According to HSEsol, the Mo-Ru compound Mo5Ru3 (P4/mmm) (at the lattice parameters of Ta5Ru3) has a theoretical band gap of 0.00 eV.
At the r2SCAN0 level, the Ti-Au-In compound TiAuIn (F-43m) (under biaxial strain of +3% in the (001) plane, other dimensions fixed) shows a theoretical band gap of 1.38 eV.
According to DFT-HSE06, the Ca-Ag-Cu compound CaAgCu4 (F-43m) has a theoretical band gap of 0.00 eV.
At the DFT-HSE06 level, CsBe4P3 (cesium beryllium phosphide) (P4/mmm) (+2% [100] uniaxial strain) shows a theoretical band gap of 1.42 eV.
At the DFT-HSE06 level, K4GaB3C4 (Imm2) shows a theoretical band gap of 0.00 eV.
At the B3PW91 level, α-SnS (Pnma) shows a theoretical band gap of 1.92 eV. Experimentally, SnS (Pnma) has a band gap of 1.1 eV.
According to DFT-HSE06, Ti3VC2Ge2 (P3m1) has a theoretical band gap of 0.00 eV.
According to HISS, Sc3Sb2 (scandium antimonide) (R-3m) (at the lattice parameters of Sc3Bi2) has a theoretical band gap of 0.00 eV.
At the WC level, RbTlO2 (R3m) shows a theoretical band gap of 0.94 eV.
At the LAK level, HgBe3S2Se2 (Pmm2) (biaxial ε∥ = +1.6%, (001) plane) shows a theoretical band gap of 1.97 eV.
At the r2SCAN+rVV10 level, Sn4SeS3 (Cm) shows a theoretical band gap of 0.45 eV. As measured, SnS0.75Se0.25 (alloy, orthorhombic, Pnma) has a smallest direct gap of 1.2 eV (film, UV-Vis transmission).
At the DFT-HSE06 level, MgCu2SiS2Se2 (C2) shows a theoretical band gap of 2.50 eV.
At the DD-RSH-CAM level, KZrSbO5 (C2/c) (at the lattice parameters of KZrPO5) shows a theoretical band gap of 5.59 eV.
At the DFT-HSE06 level, KRbAuBr3I (Pm) shows a theoretical band gap of 0.00 eV.
At the evGW0@r2SCAN level, Sr2ZrO4 (strontium zirconium oxide) (Pbam) shows a theoretical band gap of 5.47 eV.
At the revTPSS level, In4GaP3Sb2 (R3m) (P = 8 GPa) shows a theoretical band gap of 0.00 eV.